ScHfNO2 (space group No. 24) / PBEsol / heat of formation: -2.9 eV per atom
half-Heusler TiPtGe (space group F-43m), +1.6% biaxial strain in the (001) plane / PET-OMat-S (machine-learned potential) (remark: without LO-TO splitting) / highest-frequency Γ mode without LO–TO splitting: 236 cm^-1
GaAlAsBi (space group P3m1) / LDA (remark: doubtful: it includes the strain energy of another functional's geometry) / heat of formation: -0.1 eV per atom
ordered ZnGeP1.5Sb0.5 (space group No. 5) / PET-OMat-S+D3(BJ) (machine-learned potential) (remark: without LO-TO splitting) / highest-frequency Γ mode without LO–TO splitting: 374 cm^-1
Li4OCl2 (space group No. 139) / PBEsol / min. optical phonon freq. at Γ (imag. as negative): 127.5 cm^-1 / mean electronic dielectric constant ε∞: 3.123 / zero-frequency electronic refractive index (directional average): 1.767 / optical birefringence (extraordinary minus ordinary): -0.006
CdAlInS4 (space group No. 82) / LDA+SOC (remark: doubtful: it includes the strain energy of another functional's geometry) / heat of formation: -0.7 eV per atom
LaPtIn3 (space group I4mm), +2% biaxial strain in the (001) plane, other dimensions held / r2SCAN+D3(BJ)-ATM+SOC / DOS near EF (about ±0.2 eV): 0.470 states/eV per atom / energy relative to the unstrained structure: 9.205 meV/atom / avg. in-plane stress (+ = tension): 2.863 GPa
RaSr2Se3 (space group No. 164), +2% equibiaxial strain in (11-20) / HSE06 / calculated minimum direct band gap: 3.345 eV
CaLa2Zn (space group No. 123), -1.6% equibiaxial strain in (100) / r2SCAN+SOC / average volume per atom: 33 A^3/atom
SrTa2O6 (space group No. 162) / r2SCAN / mean electronic dielectric constant ε∞: 3.766 / zero-frequency electronic refractive index (directional average): 1.941 / optical birefringence (extraordinary minus ordinary): -0.300
ordered SrRu2GeAs0.5P0.5 (space group No. 38), +1% equibiaxial strain in (100) / r2SCAN+rVV10 / DOS near EF (about ±0.2 eV): 0.429 states/eV per atom
ordered CaS0.5Te0.5 (space group No. 160) / PET-OMAD-S (machine-learned potential) / heat of formation: -1.6 eV per atom
NaSnAs (space group No. 186) / mTASK / calculated minimum direct band gap: 1.815 eV [lab value: smallest direct gap = 0.76 eV (powder, diffuse reflectance)]
D03 Cu3Al, -1% equibiaxial strain in (111) / EAM (force field) / average volume per atom: 13 A^3/atom
MnNbPt2 (space group No. 123) / r2SCAN / min. optical phonon freq. at Γ (imag. as negative): 89.39 cm^-1
Rb2HgF6 (space group Fm-3m) / HISS (remark: doubtful: a missing or small moment may come from starting with too little spin, or none) / calculated Eg: 0.0 eV
Ni2CuAl (space group No. 139) / PBEsol / K0: 188 GPa
Nb2WTaC4 (space group No. 8) / PET-OMat-S (machine-learned potential) / min. optical phonon freq. at Γ (imag. as negative): 127.7 cm^-1
GeTe2 (space group No. 152) / AM05 / calculated Eg: 0.3 eV [lab value: GeTe2 (amorphous): optical gap = 0.85 eV (film, as-deposited, 100 nm thick, Tauc plot)]
ordered In0.75Al0.25P0.75Sb0.25 (space group No. 160), +2.25% [0001]/[11-20] shear strain / HSE06 / calculated minimum direct band gap: 0.159 eV
P2Sb2S3 (space group R-3m) / r2SCAN+D3(BJ) / min. optical phonon freq. at Γ (imag. as negative): -132.0 cm^-1
SnPS3 (space group R-3), -2% uniaxial strain along [11-20] / DD-r2SCANH / calculated minimum direct band gap: 2.680 eV
AlB3N4 (space group P-43m), -1.5% uniaxial strain along [110], other dimensions held / LMBJ / calculated Eg: 5.0 eV
ordered In0.5Al0.5Sb (space group No. 115), -1.6% equibiaxial strain in (001) / r2SCAN / energy relative to the unstrained structure: 4.001 meV/atom / avg. in-plane stress (+ = tension): -1.263 GPa